DFT results

| compound | symmetry | system | theory | remark | result | experiment |
|---|---|---|---|---|---|---|
| lanthanum tantalate | P-4m2, #115 | - | GW (G₀W₀@PBE) | - | calculated smallest direct gap 4.007 eV | - |
| ordered Sr0.5Ca0.5O | R-3m, #166 | under uniaxial strain of +1.2% in the [0001] direction | MACE-MPA-0 (machine-learned potential) | - | volume 15.9 Å³ per atom | - |
| Ba3HfTi2O9 | P4mm | - | DFT-PBE | - | hole mass (harmonic mean over directions) 1.282 m_e | - |
| YAl2GaN4 | Cmmm, #65 | - | RPBE | - | mean electron effective mass 0.21 electron masses | - |
| ordered InP0.5As0.5 | P-4m2, #115 | - | DFT-PBE | - | energy relative to the Pca21 structure -118.5 meV/atom | - |
| B1 lithium fluoride | - | - | HSE03 | - | calculated smallest direct gap 11.95 eV | band gap 14.2 eV (bulk) |
| Be3CdO4 | Pm, #6 | in the Be3ZnO4 lattice | DFT-PBEsol | - | mean distance to the nearest neighbour 1.647 Å; mean distance from the Cd site to its 4 nearest neighbours 2.040 Å | - |
| ordered CdSe0.5S0.5 | Pmn2_1, #31 | +1.5% biaxial strain in (001), no Poisson relaxation | DFT-PBE | doubtful | mean electronic relative permittivity 7.737; long-wavelength refractive index (mean over directions) 2.782 | CdSe0.5S0.5 (alloy, P63mc): refractive index 2.35 (film, transmission) |
| ZrSnSi2O8 | Pm, #6 | - | MACE-MPA-0 (machine-learned potential) | - | lowest optical phonon at the zone centre (negative if imaginary) 119.5 cm⁻¹ | - |
| MnP-type nickel monosilicide | - | - | DFT (LDA) | doubtful: it includes the strain energy of another functional's geometry | formation energy -0.60 eV per atom | formation enthalpy -86.3 kJ/mol |
| molybdenum monoarsenide | P6_3/mmc, #194 | - | DFT (LDA) | - | density of states within about 0.2 eV of the Fermi level 0.467 states/eV per atom | - |
| ordered W0.5Mo0.5S1.75Se0.25 | Cm, #8 | (100) in-plane biaxial strain of -2.4% | PET-OMat-S+D3(BJ) (machine-learned potential) | - | volume 17.2 Å³ per atom | - |
| InAl2BN4 | Pm, #6 | - | DFT-PBE | - | mean electron effective mass 0.28 electron masses | - |
| TaGe | F-43m, #216 | - | SevenNet-0 (machine-learned potential) | - | elastic constant C11 52.08 GPa; elastic constant C12 91.55 GPa; elastic constant C44 -58.94 GPa | - |
| B2 PdAl | Pm-3m, #221 | (110) in-plane biaxial strain of +1% | MACE-MPA-0 (machine-learned potential) | - | lowest optical phonon at the zone centre (negative if imaginary) 188.7 cm⁻¹ | - |
| Fe5Co2MnNi2 | P4/mmm, #123 | under 6 GPa | MACE-MPA-0 (machine-learned potential) | - | volume 11.3 Å³ per atom | - |
| Zr2N2S | P6_3/mmc, #194 | under uniaxial strain of -1.5% in the [1-100] direction | DFT (LDA) | - | volume 13.9 Å³ per atom | unstrained Zr2N2S (P63/mmc): volume 14.47 Å³/atom (diffraction) |
| TiMg | R-3m, #166 | - | DFT-PBE | - | density of states within about 0.2 eV of the Fermi level 0.760 states/eV per atom | - |
| CaTi2Sn2 | P4/nmm, #129 | - | DFT (LDA) | doubtful | net magnetic moment 0.10 μB per atom | - |
| cuprite (cuprous oxide) | - | +2.4% biaxial strain in (001), no Poisson relaxation | WC | - | calculated band gap 0.38 eV | unstrained Cu2O (Pn-3m): band gap 2.0 eV (bulk) |
| ordered Hg0.8Zn0.2Se | R3m, #160 | +2% uniaxial deformation along [0001], cell otherwise fixed | DFT-PBEsol | - | energy relative to the unstrained cell 2.931 meV/atom; uniaxial stress, positive in tension 1.739 GPa | - |
| Hf2CrN3 | P-3m1, #164 | (0001) in-plane biaxial strain of +3% | DFT-PBE | - | net magnetic moment 0.30 μB per atom | - |
| gallium selenide | - | 2D sheet | DFT-PBEsol | - | electron affinity 3.74 eV | - |
| β-Ti3Au | Pm-3n | +1% biaxial strain in the (001) plane | DFT-r2SCAN | - | density of states within about 0.2 eV of the Fermi level 0.917 states/eV per atom; energy relative to the unstrained cell 2.605 meV/atom; mean in-plane stress, positive in tension 2.852 GPa | - |